Computed values

When the (100) surface of PtNiSi2 (space group Pmn21) (3.5 Å film) is calculated with GGA-PBEsol (remark: doubtful), the density of electronic states g(E) within roughly 0.2 eV on either side of the Fermi level is 0.747 states/eV per atom.

We ran HSE06@PBE on beta-indium(II) selenide and found that its calculated E_g (direct) is 0.990 eV. When it is measured, the band gap is 1.34 eV (single crystal, 17 K, optical absorption edge).

When a (010) surface slab of platinum monosilicide (PtSi) (roughly 7 Å in thickness, outermost Pt sites occupied by Ti) is calculated with LDA, the calculated band gap E_g is 0.00 eV.

We ran GGA-PBEsol on the (110) surface of Fe2CoPd (space group P4/mmm) (7.6 Å film) and found that its magnetization M is 1.98 Bohr magnetons per atom.

When ordered Sn₀.₅Si₀.₅HfO₄ (space group Pmmm, orthorhombic) is calculated with GGA-PBE, the length of lattice vector a is 3.107 angstrom, the lattice constant b is 6.649 angstrom and the c-axis lattice parameter is 6.752 angstrom.

When a free-standing 2D crystal of ordered Sb₂Se₂.₅S₀.₅ is calculated with HSEsol, the electron affinity is 4.56 eV.

We ran r²SCAN on orthorhombic perovskite calcium ruthenium trioxide (100) (thickness t = 8.3 Å) and found that its work function φ is 4.36 eV.

When the (010) surface of In3GaP2As2 (space group Cm) (6.2 Å film) is calculated with GGA-PBE (remark: doubtful: it includes the strain energy of another functional's geometry), the γ_surf is 0.56 J/m2.